Computed values

orthorhombic K₂AuP [Cmcm, No. 63]
functional: DFT (PBE)
a: 9.904 Å
unit-cell edge length b: 7.384 Å
cell parameter along the c axis: 6.377 Å
theoretical density: 4.360 g cm⁻³
nearest-neighbor distance averaged over all atoms: 2.865 Å
experiment: a = 9.787, b = 7.395, c = 6.168 Å (diffraction, on the paper's own axes)